Formula  Space group  System  Functional  Remark  Result  measured
A15 AuV3  -  Bi on the vanadium site (Bi_{V}), 1 in 24  r²SCAN  -  a-axis lattice constant 4.883 angstrom; average distance from the impurity site to the 14 nearest atoms 2.933 angstrom; relative change in volume per atom 2.706 %  -
Zr3C2  R-3m  (11-20) surface, 8.3 Å film  HSE06  -  DOS within ~0.2 eV of EF 0.456 states/eV per atom  -
Ga6Al2As7Sb  Pmm2  neutral As vacancy (site 2 of 4), 32-atom cell  r²SCAN  -  mean outward relaxation of the nearest neighbours around the defect -0.240 angstrom; maximum change in position of a host atom 0.310 angstrom  -
CrIr3(311)  Pm-3m  6.8 Å film  r2SCAN+rVV10  -  DOS within ~0.2 eV of EF 0.918 states/eV per atom; spin polarisation of the electronic states near the Fermi level 27.46 %; maximum atom-resolved spin moment 3.277 Bohr magnetons  -
AcKSeTe  R3m  -  r²SCAN  -  reciprocal of the direction-averaged inverse hole effective mass 0.620 m_0  -
La2Sn2Sr  P4/mbm  -  r²SCAN  -  DOS within ~0.4 eV of EF 0.654 states/eV per atom  -
Co3Cu  R-3m  -  MEAM (force field)  without LO-TO splitting  top zone-centre optical mode 265 cm^-1  -
Ni7Pd5  Cmmm  -  OFR2  -  net magnetization 0.55 μB/atom  -
PtNi2Cu3  R-3m  -  MACE-MPA-0 (machine-learned potential)  -  formation energy per atom -0.04 eV/atom  -
F6NbPb(110)  Fm-3m  9.4 Å film  PET-MAD-S 1.6 (machine-learned potential)  -  specific surface energy 0.25 J/m2  -
GaHfS  P4/nmm  neutral antisite Ga on the S sublattice (GaS), 24-atom cell, from the pure elements  PET-MAD-S 1.6 (machine-learned potential)  -  ΔEf 3.00 eV  -
β-P2W  -  Bi on the W site (BiW), 1 in 12  PBEsol  -  DOS within ~0.4 eV of EF 0.246 states/eV per atom  -
BeCu3S4  P-43m  -  HSE06  doubtful: it includes the strain energy of another functional's geometry  excess enthalpy over a mechanical mixture of F-43m BeS and F-43m CuS 12.60 meV/atom  -
Al3In9P2Sb10  Cm  -  MACE-MPA-0+D3(BJ) (machine-learned potential)  -  shear modulus (VRH average) 19.34 GPa; isotropic Young's modulus in the Voigt–Reuss–Hill (VRH) scheme 51.53 GPa; Γ-point frequency of the computational cell's topmost phonon branch 407.7 cm^-1; excess enthalpy over a mechanical mixture of Pmm2 In6PSb5 and Pmm2 Al6PSb5 -4.256 meV/atom; Poisson's ratio from the Hill-averaged bulk and shear moduli 0.332; empirically predicted hardness HV 2.920 GPa  -
BiBr6CsLi2  R-3  -  PBEsol  -  theoretical largest energy gap near the Fermi level 3.292 eV; theoretical occupied-unoccupied gap 3.292 eV  -
Cs2F6RbSc  -  (110)-cut slab, about 13 Å thick (on the ordered crystal's own axes)  PBEsol  -  theoretical minimum direct band gap 5.683 eV  -
TiNb2  I4/mmm  -  r2SCAN+SOC  -  DOS within ~0.2 eV of EF 1.744 states/eV per atom; ⟨vF⟩ 3.212 10⁵ m/s  -
C3MoSi3Ti8  Cmcm  far pair  LDA  doubtful: it includes the strain energy of another functional's geometry  pair interaction energy E_int (negative values indicate attraction) 0.169 eV  -
PdRuZr2  P4/mmm  neutral vacant Ru site (VRu), 32-atom cell  HISS  -  DOS within ~0.4 eV of EF 0.635 states/eV per atom  -
C5Ge3PbSn  R3m  -  SG4  -  DOS within ~0.4 eV of EF 0.224 states/eV per atom  -
CsKSnZn  Ama2  neutral vacant Zn site (VZn), 32-atom cell  HSE06  -  theoretical largest energy gap near the Fermi level 0.402 eV; theoretical occupied-unoccupied gap 0.402 eV  -
NbTi3Zn8  P3m1  -  PBEsol+DMFT  -  long-time d-shell moment in the paramagnet (maximum over sites) 0.834 Bohr magnetons; largest unscreened (instantaneous) d-shell local moment 1.882 Bohr magnetons  -
Hf4GaSnN2  P-6m2  (11-20) surface, 6.4 Å film  PBEsol  -  E_vac − EF 3.66 eV  -
Ge4Ni6Pt  P3m1  In on the Ge site (InGe) (site 1 of 4), 1 in 12  HSE06  -  DOS within ~0.4 eV of EF 0.325 states/eV per atom  -
beta-MgMoO4  -  Ti on the Mo site (TiMo) (site 1 of 2), 1 in 4  DD-RSH-CAM  doubtful  theoretical largest energy gap near the Fermi level 5.495 eV  MgMoO4 (C2/m): optical gap = 4.97 eV (the energy at which the edge's Urbach tails converge, from 100 to 500 K, by optical absorption, on a single crystal)
In4LaPd2Y  Amm2  -  r2SCAN+D3(BJ)-ATM  -  DOS within ~0.2 eV of EF 0.570 states/eV per atom  -
Nb2Ir9Rh  P4/mmm  Co substituting for Rh, 1 in 4  PBEsol  -  a-axis lattice constant 3.857 angstrom; unit cell dimension c 11.58 angstrom; average distance from the impurity site to the 12 nearest atoms 2.706 angstrom; relative change in volume per atom -0.310 %  -
RuV8(101)  I4/mmm  11.2 Å film  BLYP  -  DOS within ~0.2 eV of EF 1.232 states/eV per atom  -
Mg2RuIn  P63/mmc  -  MACE-MPA-0 (machine-learned potential)  -  formation energy per atom -0.08 eV/atom  -
Cd4SSe4Zn(11-20)  R3m  6.3 Å film  HISS  -  theoretical energy gap 2.83 eV  -
Ag2SeSrTe(11-20)  P3m1  9.0 Å film  HSE06  -  ionization potential 4.86 eV  -
NbS6Sn2  P-31m  two-dimensional crystal, 2 layers  rVV10  -  cleavage energy 0.27 J/m2  -